Q: What does DFT-r2SCAN give for tetragonal AlMgNi6C2 (P4/mmm) (at a pressure of 15 GPa)?
A: The density of states N(E) averaged over approximately E_F ± 0.2 eV is 0.483 states/eV per atom.

Q: What does DFT-r2SCAN give for tetragonal PdCoFe2 (P4/mmm)?
A: The density of states N(E) averaged over approximately E_F ± 0.2 eV is 0.381 states/eV per atom, the average v_F is 5.303 10⁵ m/s, the spin polarisation of the electronic states near the Fermi level is -41.15 % and the largest local magnetic moment (spin contribution) is 3.273 Bohr magnetons.

In experiments on unstrained FeNi (alloy, Fm-3m), the ordered moment is 2.6 μB (for Fe, neutron diffuse scattering).
Q: What does DFT-PBEsol give for tetrataenite (FeNi) (uniaxial strain ∥ [001]: -0.75%)?
A: The density of states N(E) averaged over approximately E_F ± 0.2 eV is 0.647 states/eV per atom, the average v_F is 4.585 10⁵ m/s, the spin polarisation of the electronic states near the Fermi level is -45.20 % and the largest local magnetic moment (spin contribution) is 2.671 Bohr magnetons.

Q: What does DFT-PBEsol give for rhombohedral ordered InP0.5Sb0.5 (R-3m) ((0001) biaxial strain, ε = +2%)?
A: The density of states N(E) averaged over approximately E_F ± 0.2 eV is 0.499 states/eV per atom, the average v_F is 7.757 10⁵ m/s, the strain energy E_s is 4.656 meV per atom and the mean in-plane stress σ_∥ (positive = tensile) is 1.750 GPa.

Q: What does DFT-PBEsol give for hexagonal InCu (P-6m2) (constrained to the AgIn lattice)?
A: The density of states N(E) averaged over approximately E_F ± 0.2 eV is 0.341 states/eV per atom and the average v_F is 10.15 10⁵ m/s.

Q: What does WC give for orthorhombic TiSi (Cmmm)?
A: The density of states N(E) averaged over approximately E_F ± 0.2 eV is 0.562 states/eV per atom and the average v_F is 4.621 10⁵ m/s.

Q: What does PW91 give for tetragonal Ag3Ca (I4/mmm) (remark: doubtful: it relaxed to a cell whose proportions differ from the given one's by over 8%)?
A: The density of states N(E) averaged over approximately E_F ± 0.2 eV is 0.383 states/eV per atom and the average v_F is 9.175 10⁵ m/s.

Q: What does DFT-PBEsol give for monoclinic Ni5PtFe4 (P2/m) ((100) biaxial strain, ε = -1.5%)?
A: The density of states N(E) averaged over approximately E_F ± 0.2 eV is 0.797 states/eV per atom, the spin polarisation of the electronic states near the Fermi level is -46.65 %, the largest local magnetic moment (spin contribution) is 2.688 Bohr magnetons, the strain energy E_s is 7.870 meV per atom and the mean in-plane stress σ_∥ (positive = tensile) is -7.273 GPa.

Task: estimate the DFT-PBE result for Al2Cu (P-3m1).
Answer: density of states N(E) averaged over approximately E_F ± 0.2 eV 0.233 states/eV per atom and average v_F 10.54 10⁵ m/s

Task: estimate the DFT-r2SCAN result for cubic ZnAg3 (Pm-3m).
Answer: density of states N(E) averaged over approximately E_F ± 0.2 eV 0.257 states/eV per atom and average v_F 13.12 10⁵ m/s

Q: What does DFT-PBEsol give for WTiCSi (R3m)?
A: The density of states N(E) averaged over approximately E_F ± 0.2 eV is 0.737 states/eV per atom and the average v_F is 3.947 10⁵ m/s.

Q: What does DFT-PBE give for trigonal VMnP2 (P-3m1)?
A: The density of states N(E) averaged over approximately E_F ± 0.2 eV is 0.709 states/eV per atom, the average v_F is 2.583 10⁵ m/s, the spin polarisation of the electronic states near the Fermi level is 6.72 % and the largest local magnetic moment (spin contribution) is 1.469 Bohr magnetons.

Task: estimate the DFT-PBEsol result for rhombohedral TiHfCN (R3m).
Answer: density of states N(E) averaged over approximately E_F ± 0.2 eV 0.295 states/eV per atom and average v_F 6.627 10⁵ m/s

Q: What does PBEsol+D3 give for orthorhombic ordered In0.5Al0.5Sb (Pmm2)?
A: The density of states N(E) averaged over approximately E_F ± 0.2 eV is 0.424 states/eV per atom and the average v_F is 9.543 10⁵ m/s.

Task: estimate the DFT-PBE result for NbWO4 (Cmmm) (+3% biaxial strain in the (001) plane).
Answer: density of states N(E) averaged over approximately E_F ± 0.2 eV 0.513 states/eV per atom, strain energy E_s 32.88 meV per atom and mean in-plane stress σ_∥ (positive = tensile) 14.60 GPa

Task: estimate the PBE+D3(BJ) result for hexagonal ordered Mo0.5W0.5PI (P-6m2) (at a pressure of 3 GPa).
Answer: density of states N(E) averaged over approximately E_F ± 0.2 eV 0.602 states/eV per atom